rSCAN predicts that Na2Sr6BiSbO12 [#148] has a computed minimum direct band gap of 2.576 eV.
GW (G0W0 from PBE) predicts that K2BrI [P4/mmm] (+2.25% shear strain between [100] and [001]) has a computed minimum direct band gap of 5.298 eV.
GW (G0W0 from PBE) predicts that InAl2PAs2 [Imm2] (+2.4% biaxial strain in the (010) plane) has a computed minimum direct band gap of 1.655 eV.
PBE0 predicts that Al4SbAs3 [#156] has a computed minimum direct band gap of 2.072 eV.
GW (G0W0 from PBE) gives B1 common salt a computed minimum direct band gap of 8.118 eV. When it is measured, the band gap is 8.8 eV (cubic).
PBEsol predicts that In3AlSb4 [#8] (remark: doubtful: the gap is so narrow that the bands may be crossed or inverted) has a computed minimum direct band gap of 0.046 eV.
PBE gives cubic perovskite yttrium monoaluminate a computed minimum direct band gap of 3.479 eV.
GW (G0W0 from PBE) gives zinc-blende GaN [F-43m] (+1.2% biaxial strain in the (110) plane) a computed minimum direct band gap of 2.654 eV. When unstrained GaN (zincblende, F-43m) is measured, the band gap is 3.3 eV (0 K).
GLLB-SC predicts that cassiterite (tin(IV) oxide) ((001) biaxial strain, ε = +1%) has a computed minimum direct band gap of 2.496 eV. In the lab, unstrained SnO2 (rutile, P42/mnm) shows a band gap of 3.8 eV (powder, UV-vis-NIR diffuse reflectance).
LDA gives CaMg2Sb2 [#164] a computed minimum direct band gap of 1.400 eV.
PBE predicts that SrSnS3 [#160] (under an applied pressure of 1.5 GPa) has a computed minimum direct band gap of 0.662 eV.
PBE+D3(BJ) predicts that B4 magnesium selenide has a computed minimum direct band gap of 2.742 eV. Experiment gives MgSe (zinc blende, F-43m) a band gap of 4.05 eV (300 K).